Calculated properties

| Formula | Symmetry | Case | measured | Functional | Remark | Result |
|---|---|---|---|---|---|---|
| Na2TaVSe4 | P-6m2 | (11-20) surface, 8.6 Å film | - | DFT (PBEsol) | doubtful | surface energy 0.97 J/m² |
| Ga1 Ni4 Pt4 | - | film, in (100) orientation,, about 8 Å thick (on the ordered crystal's own axes), with Fe for the outermost Ni | - | DFT-LDA | - | density of states within about 0.2 eV of the Fermi level 1.065 states/eV per atom; spin polarisation near the Fermi level -43.67 %; largest spin moment on one atom 2.879 μB |
| orthorhombic Hf1 O8 Ti1 Zr2 | C222, No. 21 | - | - | HSE06 hybrid DFT | - | lattice constant a 5.554 Å; lattice constant b 10.41 Å; lattice constant c 5.561 Å; density 5.546 g/cm³; mean distance to the nearest neighbour 2.005 Å; mean distance from O to its 3 nearest neighbours 2.053 Å |
| rhombohedral Au1 Ba1 Mg2(11-20) slab | R3m, No. 160 | 4.8 Å film | - | DFT (PBEsol) | - | theoretical band gap 0.00 eV |
| tetragonal Sn1 Zr2 | I4/mcm, No. 140 | neutral tin monovacancy (V_Sn), 24-atom cell, Zr-rich | - | HSE06 hybrid DFT | doubtful: it includes the strain energy of another functional's geometry | formation energy 1.56 eV |
| A15 chromium metal | - | - | Cr (Im-3m): volume 11.99 Å³/atom (diffraction) | DFT (PBEsol) | - | volume 11.3 Å³ per atom |
| tetragonal Al1 Ba1 Ga1(100) slab | P4/nmm, No. 129 | 6.7 Å film | - | r2SCAN meta-GGA | - | work function 2.93 eV |
| monoclinic As7 B2 Ga2 In4 N1 | Cm, No. 8 | far pair | - | HSE06 hybrid DFT | doubtful: it includes the strain energy of another functional's geometry | interaction energy of the pair (negative for attraction) -0.128 eV |
| tetragonal iron thioindate | I-42m, No. 121 | - | - | DFT (PBEsol) | - | magnetic moment 0.57 μB per atom |
| elpasolite K2NaCrF6 | - | - | - | HSE06 hybrid DFT | - | largest spin moment on one atom 2.574 μB |
| tetragonal Ag4 Pt5 | I4/mmm, No. 139 | - | - | HSE06 hybrid DFT | - | volume 16.1 Å³ per atom |
| rhombohedral Ag1 Cu2 Sr1 | R3m, No. 160 | - | - | DFT (PBEsol) | - | density of states within about 0.2 eV of the Fermi level 0.390 states/eV per atom; mean Fermi velocity 6.776 10⁵ m/s |